DFT results

Q: What does TASK give for HgCd6Se3Te4 (#160)?
A: The calculated band gap is 1.0 eV.

Q: What does DFT (r2SCAN) give for Cu2NiBa (#166)?
A: The formation energy is 0.0 eV per atom.

Task: estimate the PET-OMat-S+D3(BJ) (machine-learned potential) result for ordered Ba0.5Ca0.5As (#187) (+1% uniaxial strain along [1-100]).
Answer: lowest optical phonon at the zone centre (negative if imaginary) 82.68 cm⁻¹

Q: What does r2SCAN+SOC give for ZnSrAs (#12)?
A: The electron effective mass is 0.43 electron masses.

Q: What does OFR2 give for PtZr3Se8 (#164)?
A: The calculated band gap is 0.2 eV.

Task: estimate the DFT-PBEsol result for In2AgPS2 (#119) (on the lattice of AgIn2AsS2) (remark: doubtful: the gap is so narrow that the bands may be crossed or inverted).
Answer: calculated smallest direct gap 0.066 eV

Task: estimate the DFT-PBEsol result for CsHgInI6 (P312) (remark: doubtful).
Answer: hole mass (harmonic mean over directions) 2.503 m_e

Q: What does DFT (r2SCAN) give for Mg2V2O7 (P-1) (+0.8% uniaxial strain along [100])?
A: The lattice constant a is 4.971 Å, the lattice constant b is 5.395 Å, the lattice constant c is 10.56 Å, the density is 3.280 g/cm³, the mean distance to the nearest neighbour is 1.758 Å and the shortest distance from Mg to its first shell of neighbours is 1.987 Å.
In experiments on Mg2V2O7 (triclinic, P-1), a = 4.93, b = 5.42, c = 10.679 Å (powder XRD, on the paper's own axes). In experiments on unstrained Mg2V2O7 (triclinic, P-1), the density is 3.1 g/cm³ (observed density).

Task: estimate the LAK result for γ-silicon nitride (#227) (+4.5% uniaxial strain along [111], other dimensions held).
Answer: energy relative to the unstrained cell 38.77 meV/atom and uniaxial stress, positive in tension 32.29 GPa

Task: estimate the DFT (r2SCAN) result for B5N3PAs (Imm2) (at 4 GPa).
Answer: longest distance from B to its first shell of neighbours 1.927 Å and change in volume -1.530 %

Q: What does HSEsol+SOC give for zirconium digermanide (ZrGe2) (#70)?
A: The volume is 17 Å³ per atom.
Experiment gives ZrGe2 (Cmcm) a volume of 17.78 Å³/atom (diffraction).

Q: What does v2-sregTM give for TiPt2Se4Te2 (P-3m1) (-2% uniaxial strain along [11-20])?
A: The magnetic moment is 0.0 μB per atom.

Task: estimate the r2SCAN+SOC result for A15 V3Au (Pm-3n) (+0.8% biaxial strain in the (110) plane).
Answer: volume 14 Å³ per atom
Experimentally, unstrained V3Au (Pm-3m) has a volume of 15.57 Å³/atom (diffraction).

Task: estimate the PBEsol0 result for GaAuHf (#216) (+3% biaxial strain in the (001) plane, other dimensions held).
Answer: calculated smallest direct gap 1.779 eV

Task: estimate the AM05 result for Ba3CaSbTe2Cl (Immm).
Answer: electron effective mass 0.32 electron masses

Task: estimate the DFT-PBEsol result for ZnCdGeO4 (#26) (remark: without LO-TO splitting).
Answer: highest zone-center phonon 701 cm⁻¹

Q: What does DFT (LDA) give for cubic antiperovskite Sr3SiO (#221)?
A: The formation energy is -1.5 eV per atom.

Q: What does DFT (r2SCAN) give for Al5AgS8 (F-43m)?
A: The calculated band gap is 1.9 eV.

Task: estimate the DFT (LDA) result for TiGa3AlO8 (#8) (remark: doubtful: it includes the strain energy of another functional's geometry).
Answer: formation energy -2.6 eV per atom

Q: What does DFT-PBEsol give for Al2InSbAs2 (#8)?
A: The bulk modulus is 60 GPa.

Q: What does DFT-PBEsol give for ordered Cd0.5Hg0.5S (#115) (at 4 GPa) (remark: without LO-TO splitting)?
A: The highest zone-center phonon is 303 cm⁻¹.

Q: What does DFT-PBEsol give for ZnAuAl2Ba (#107)?
A: The bulk modulus is 63 GPa.

Task: estimate the DFT (r2SCAN) result for Sr2NiAuN (P4/mmm).
Answer: phonon-limited resistivity at 300 K 16 μΩ cm

Task: estimate the SevenNet-l3i5 (machine-learned potential) result for CoPt2W (#65).
Answer: highest zone-centre vibration of the computed cell 183.5 cm⁻¹

Q: What does DFT (r2SCAN) give for pyrophanite (manganese titanate) (#148)?
A: The lowest optical phonon at the zone centre (negative if imaginary) is 163.1 cm⁻¹.

Task: estimate the r2SCAN+D3(BJ)-ATM result for barium hexafluorostannate (BaSnF6) (#166).
Answer: volume 15 Å³ per atom

Task: estimate the HISS+SOC result for Zn2HgCd3Te6 (#156).
Answer: calculated smallest direct gap 1.107 eV, hole mass (harmonic mean over directions) 0.186 m_e, shear modulus (Hill average) 18.71 GPa, Young's modulus (Hill average) 49.35 GPa, elastic constant C11 73.29 GPa and elastic constant C12 32.01 GPa

Q: What does SevenNet-0+D3(BJ) (machine-learned potential) give for YTeH (#187)?
A: The bulk modulus is 70 GPa.

Task: estimate the PET-MAD-S 1.6 (machine-learned potential) result for Ir5GaAl4 (P4/mmm).
Answer: volume 14 Å³ per atom

Q: What does BEEF-vdW give for LiIn4I5 (#166)?
A: The calculated smallest direct gap is 1.799 eV.

Q: What does DFT-PBEsol give for BiY2O2 (#139)?
A: The density of states within about 0.2 eV of the Fermi level is 0.118 states/eV per atom.

Q: What does hybrid DFT (HSE06) give for PdTa2 (#129)?
A: The formation energy is -0.3 eV per atom.